Calculated properties

[LDA] Ca3AuAl3Ge2 (space group P31m): N(E) within ~0.4 eV of E_F = 0.212 states/eV per atom
[HSE06] S2Sr(010) surface (space group C2/c), t_film = 6.7 Å: mean nearest-neighbour distance = 2.379 Å, vertical distance between the film's topmost and bottommost nuclei = 5.383 Å, closest atom–atom distance = 2.108 Å
[r2SCAN] Cu5Pd4(100) surface (space group I4/mmm), t_film = 8.0 Å: γ_surf = 1.79 J/m^2
[PBEsol] EuI2 (space group Pbca): lattice constant a = 7.702 Å, b lattice parameter = 14.76 Å, cell length c = 8.077 Å, volumetric mass density = 5.870 g/cm³, mean nearest-neighbour distance = 3.231 Å, closest atom–atom distance = 3.209 Å; vs measured: a = 7.83 Å (X-ray diffraction, on the paper's own axes), density 5.503 g/cm³ (orthorhombic)